LAK predicts that InAlSb2 (space group P-4m2) has a formation energy of -0.28 eV/atom. WC predicts that NbMoGe4 (space group P4/mmm) has a formation energy of -0.30 eV/atom. LDA predicts that TaAl5 (space group P6322) has a formation energy of -0.17 eV/atom. LDA predicts that Hf2VB6 (space group R-3m) has a formation energy of -0.93 eV/atom. PET-MAD-S 1.6 (machine-learned potential) predicts that ScInAlN3 (space group P3m1) has a formation energy of -1.12 eV/atom. LDA gives GaAlP2 (space group P3m1) a formation energy of -0.52 eV/atom. PET-OMAD-S (machine-learned potential) predicts that zincblende cadmium sulfide has a formation energy of -0.63 eV/atom. Experiment gives CdS (F-43m) a formation enthalpy of -147.6 kJ/mol, or -0.7651 eV/atom (powder, 298 K, oxide melt drop solution calorimetry). r2SCAN predicts that TaWNb2 (space group F-43m) has a formation energy of -0.04 eV/atom.